According to DFT (PBE), tungsten dinitride (11$\bar{2}$0) in P$\bar{6}$m2 (7.2 Å thick) has a calculated band-gap energy of 0.00 eV.
At the revPBE level, B$_2$NP (11$\bar{2}$0) in R3m (7.3 Å thick) shows a calculated band-gap energy of 0.26 eV.
According to DFT (PBE), ordered Cd$_{0.5}$Zn$_{0.5}$Te (11$\bar{2}$0) in R3m (4.5 Å thick) has a calculated band-gap energy of 2.09 eV.
At the HSE06@PBE level, Ga$_4$Al$_4$Sb$_7$As in R3m shows a calculated band-gap energy of 0.78 eV.
According to MS2, vacancy-ordered double perovskite Rb2WCl6 in Fm-3m has a calculated band-gap energy of 0.00 eV.
At the WC level, manganese pyrovanadate in C2/m (remark: doubtful: so small a gap may close between the k-points) shows a calculated band-gap energy of 0.05 eV. When Mn2V2O7 (C2/m) is measured, the band gap is 1.75 eV (beta, monoclinic thortveitite-like, powder, UV-vis diffuse reflectance).
At the HSEsol level, the (11-20) surface of Pb2SeTe in R-3m (4.5 Å film) shows a calculated band-gap energy of 1.87 eV. In the lab, bulk PbSe0.5Te0.5 (alloy, Fm-3m) shows a band gap of 0.3 eV (300 K, optical gap).
According to r2SCAN+D4, the (110) surface of 3C-SiC in F-43m (15.4 Å film, hydrogen-capped) has a calculated band-gap energy of 2.05 eV. Experiment gives bulk SiC (β (cubic, diamond-type), F-43m) a band gap of 2.2 eV.
According to PBE+D3(BJ), ordered HgSe$_{0.5}$Te$_{0.5}$ (110) in Pmc2$_1$ (11.6 Å thick) has a calculated band-gap energy of 0.39 eV.
At the SCAN level, epsilon-tantalum mononitride in P$\bar{6}$2m shows a calculated band-gap energy of 0.00 eV. As measured, TaN (P-62m) has a band gap of 0 eV (ε, hexagonal, a metal, no gap).
According to RPBE, ordered Ge$_{0.5}$Si$_{0.5}$O$_2$ (001) in C2 (6.3 Å thick) has a calculated band-gap energy of 3.29 eV.
At the PBE+D3(BJ) level, Sn2CGe in R3m shows a calculated band-gap energy of 0.00 eV.
According to revPBE, GaAl$_2$P$_3$ (11$\bar{2}$0) in P3m1 (5.8 Å thick) has a calculated band-gap energy of 0.44 eV.
At the rSCAN level, Hg$_2$ZnTe$_3$ (010) in Imm2 (13.8 Å thick) shows a calculated band-gap energy of 0.89 eV.
According to HSE06@PBE, PbZnPF (100) in P4/nmm (5.9 Å thick) has a calculated band-gap energy of 1.37 eV.
According to r2SCAN meta-GGA, the (111) surface of Te in Pm-3m (14.5 Å film) has a calculated band-gap energy of 0.00 eV. As measured, bulk Te (P3121) has a band gap of 0.33 eV.
At the DFT-LDA level, the (11-20) surface of InAlPAs in R3m (6.1 Å film) shows a calculated band-gap energy of 0.41 eV.
According to HSEsol, the (11-20) surface of In2Al3P3As2 in R3m (8.1 Å film) has a calculated band-gap energy of 1.93 eV.
At the DFT-LDA level, RuIrCo (11$\bar{2}$0) in P3m1 (6.6 Å thick) shows a calculated band-gap energy of 0.00 eV.
According to HSE06@PBE, ordered Hf$_{0.5}$Zr$_{0.5}$O$_2$ in C2/m has a calculated band-gap energy of 6.00 eV.
According to HSE06@PBE, a 2D sheet of BiSbSeTe$_2$ in C2/m (2L) has a calculated band-gap energy of 0.70 eV.
According to DFT-LDA, ordered Mg$_{0.5}$Hg$_{0.5}$Se in P$\bar{4}$m2 has a calculated band-gap energy of 0.42 eV.
At the DFT (PBEsol) level, a 2D sheet of Si$_4$H (Br substitution at the outermost H sites) shows a calculated band-gap energy of 0.68 eV.
At the PBE+SOC level, NaCl-type lanthanum monosulfide (001) (5.8 Å thick) shows a calculated band-gap energy of 0.00 eV. When bulk LaS (Fm-3m) is measured, the band gap is 0 eV (a metal, no gap).